We ran PBE on orthorhombic Hf2RhGa (Pmmm, #47) (remark: doubtful: it includes the strain energy of another functional's geometry) and found that its E_form is -0.5 eV atom⁻¹.

We ran PBEsol on anatase-type ZrO2 (I41/amd) (-1% biaxial strain in the (001) plane) and found that its strain energy Es is 2.381 meV atom⁻¹ and its average in-plane normal stress (+ tensile, − compressive) is -2.517 GPa.

We ran PBE+D3(BJ) on monoclinic SnPtS4 (P2/m, #10) (under biaxial strain of +2% in the (100) plane) and found that its cell parameter a is 5.136 Å, its unit-cell edge length b is 3.701 Å, its unit cell dimension c is 6.376 Å, its ρ is 6.058 g/cm³, its mean nearest-neighbour distance is 2.442 Å and its shortest center-to-vertex distance in the Sn coordination polyhedron is 2.578 Å.

When H2NiO2 (P-3m1) is calculated with LDA+U, the largest local magnetic moment (spin contribution) is 1.769 μ_B. Measurements on it find an ordered moment of 2 μB (beta, brucite type, powder, for Ni, neutron diffraction).

When rhombohedral Ni3Pd (R-3m, #166) is calculated with PBEsol, the ρ is 10.09 g/cm³, the mean nearest-neighbour distance is 2.463 Å, the cell parameter a is 2.566 Å, the unit cell dimension c is 24.45 Å and the average of the 12 shortest interatomic distances from the Pd site is 2.590 Å.

We ran SevenNet-l3i5 (machine-learned potential) on orthorhombic Mg10AlAs (Amm2, #38) and found that its E_form is 0.0 eV atom⁻¹.

We ran EAM (force field) on B2 W0.5Mo0.5 (uniaxially strained by -3% along [111]) (remark: without LO-TO splitting) and found that its highest phonon wavenumber at q = 0 (without LO–TO splitting) is 230 cm-1.

When cubic barium zirconate (under 12 GPa pressure) is calculated with rigid-ion Morse (force field), the atomic volume is 14 Å3/atom. In the lab, BaZrO3 (Pm-3m) at ambient pressure shows a volume of 14.73 Å³/atom (diffraction).

We ran HSE06 on a nanosheet of ScTeI (remark: doubtful) and found that its CBM depth below vacuum is 4.1 eV.

We ran optB88-vdW on monoclinic TiMo (C2/m, #12) (uniaxially strained by +2.25% along [001]) and found that its calculated band-gap energy is 0.0 eV.

We ran r2SCAN on monoclinic CaLuAl4Ge4 (P2/m, #10) (with the lattice vectors of SrLuAl4Ge4) and found that its near-Fermi-level density of states (DOS, window half-width ≈ 0.2 eV) is 0.202 states/eV per atom.

We ran PBE+U on hexagonal Na3Eu3GeAs4 (P63mc, #186) and found that its largest local magnetic moment (spin contribution) is 6.750 μ_B.

We ran PBE on cubic Ni (nickel) (Fm-3m, #225) (ferromagnetic) and found that its largest local magnetic moment (spin contribution) is 0.702 μ_B. In experiments on Ni (fcc, Fm-3m), the ordered moment is 0.6 μB (for Ni, 0 K, neutron diffraction).

We ran PBEsol on rhombohedral PdCoOS (R3m, #160) and found that its atomic volume is 13 Å3/atom.

We ran SevenNet-0 (machine-learned potential) on rhombohedral ordered Ta0.8Nb0.2C (R-3m, #166) (uniaxially strained by -2% along [0001]) and found that its atomic volume is 11 Å3/atom.

When CdHg2Te3 (Imm2) (-2% biaxial strain in the (010) plane) is calculated with Stillinger-Weber (force field), the strain energy Es is 5.830 meV atom⁻¹ and the average in-plane normal stress (+ tensile, − compressive) is -1.387 GPa.

When zinc-blende Si0.5Ge0.5 (F-43m, #216) (sheared by +1.12% between the [110] and [001] axes) is calculated with HSE06@PBE, the calculated min. direct gap is 2.428 eV.

We ran AM05 on cubic Ag2AuSn (Fm-3m, #225) (with the lattice vectors of Ag2NiSn) and found that its near-Fermi-level density of states (DOS, window half-width ≈ 0.2 eV) is 0.227 states/eV per atom and its avg. Fermi velocity vF is 11.99 10⁵ m/s.

We ran PBEsol on tetragonal SrLaGaO4 (strontium lanthanum gallate) (I4mm, #107) (under biaxial strain of +1.5% in the (110) plane) and found that its atomic volume is 13 Å3/atom.

When tetragonal ZrCuSiAs (P4/nmm, #129) (under biaxial strain of +2% in the (001) plane) is calculated with PET-OMAD-S (machine-learned potential), the strain energy Es is 8.869 meV atom⁻¹ and the average in-plane normal stress (+ tensile, − compressive) is 4.422 GPa.

We ran HSE06 on a nanosheet of ZnAl2S4 (zinc thioaluminate) and found that its calculated band-gap energy is 0.0 eV.

We ran MACE-MPA-0 (machine-learned potential) on monoclinic Ta3Ti2C5 (C2/m, #12) (uniaxially strained by -1.5% along [010]) and found that its atomic volume is 11 Å3/atom.

When spinel silicon nitride is calculated with PW91 (remark: doubtful: it includes the strain energy of another functional's geometry), the E_form is -0.9 eV atom⁻¹. When it is measured, the formation enthalpy is -776 kJ/mol (powder, oxide melt drop solution calorimetry).

When rutile magnesium fluoride (uniaxially strained by +0.8% along [110]) is calculated with PBEsol+D3, the reciprocal of the direction-averaged inverse hole effective mass is 2.928 m₀, the strain energy Es is 0.248 meV atom⁻¹ and the uniaxial stress (tension positive) is 1.494 GPa.

We ran r2SCAN on cubic Pt3Al (Pm-3m, #221) (with the lattice vectors of Pt3In) and found that its near-Fermi-level density of states (DOS, window half-width ≈ 0.2 eV) is 0.753 states/eV per atom and its avg. Fermi velocity vF is 3.778 10⁵ m/s.

We ran mBJ on tetragonal Hf2GeSiO8 (I-4, #82) (remark: doubtful) and found that its reciprocal of the direction-averaged inverse hole effective mass is 1.772 m₀.

We ran HSE06@PBE on high quartz (silica) (under biaxial strain of +2% in the (11-20) plane) and found that its calculated band-gap energy is 7.4 eV. In the lab, unstrained SiO2 (α-quartz, P3121) shows a band gap of 8.9 eV.

We ran PBE on cubic V6PtSi (Pm-3, #200) (under biaxial strain of -1.5% in the (001) plane) (remark: without LO-TO splitting) and found that its highest phonon wavenumber at q = 0 (without LO–TO splitting) is 340 cm-1.

We ran PET-OMat-S (machine-learned potential) on monoclinic Mn2ZnS3 (C2/m, #12) (C2/m ordering) (remark: not the ground state) and found that its atomic volume is 17 Å3/atom.

When CrN (P-6m2) (+2.4% biaxial strain in the (11-20) plane) is calculated with PBEsol, the near-Fermi-level density of states (DOS, window half-width ≈ 0.2 eV) is 0.712 states/eV per atom and the avg. Fermi velocity vF is 3.285 10⁵ m/s.

When ZrHfN (Pmn21) is calculated with RPBE (remark: doubtful: it includes the strain energy of another functional's geometry), the E_form is -1.1 eV atom⁻¹.

We ran PBE0@PBE on tetragonal AsF5 (arsenic pentafluoride) (I4/m, #87) (under biaxial strain of -1.6% in the (001) plane) and found that its calculated min. direct gap is 6.951 eV.